Computed values

formula, space group, case, theory, cell volume per atom [Å³/atom], experiment
tetragonal Mg-La compound Mg3La, I4/mmm, -, vdW-DF-cx, 27, Mg3La (Fm-3m): volume = 26.16 Å³/atom (diffraction)
rhombohedral Bi3AsSe6, R3m, -, MACE-MPA-0+D3(BJ) (machine-learned potential), 27, -
monoclinic Ta-Ti-Mo compound TaTiMo2, C2/m, -, DFT (PBEsol), 16, -
ZrVAg, P4/nmm, at 7.5 GPa, DFT (PBEsol), 16, -
Sr6Ag3Al2Sn, C2, -, MACE-MPA-0 (machine-learned potential), 34, -
tetragonal beryllium zinc cadmium selenide (BeZnCd2Se4), P-42m, -, r2SCAN+D4, 24, -
rhombohedral BaYB2O6, R-3, -, MACE-MPA-0 (machine-learned potential), 15, -
monoclinic SrTeF6, C2/m, -, r2SCAN meta-GGA, 23, -
tetragonal LaSiAl3, I4mm, -, PET-MAD-S 1.6 (machine-learned potential), 20, -
cubic platinum aluminum gallium germanide (Pt4AlGa3Ge4), P-43m, -, DFT (PBEsol), 18, -
tetragonal Pd-Ni-Zn-Cd compound PdNi2ZnCd2, I4mm, -, r2SCAN meta-GGA, 14, -
tetragonal lanthanum gold aluminum silicide (LaAuAlSi2), I4mm, -, SCAN+rVV10, 19, -
tetragonal P3O4Br, P4/mmm, -, LAK, 13, -